rVV10 run on bcc SF6 in #229, at 4 GPa (remark: doubtful: two programs disagree under rVV10) finished: volume = 12 Å³/atom [measured: SF6 (C2/m) at ambient pressure: volume = 12.64 Å³/atom (diffraction)]
PBEsol run on TiFeNiAl in #216 finished: formation energy from the elements = -0.6 eV per atom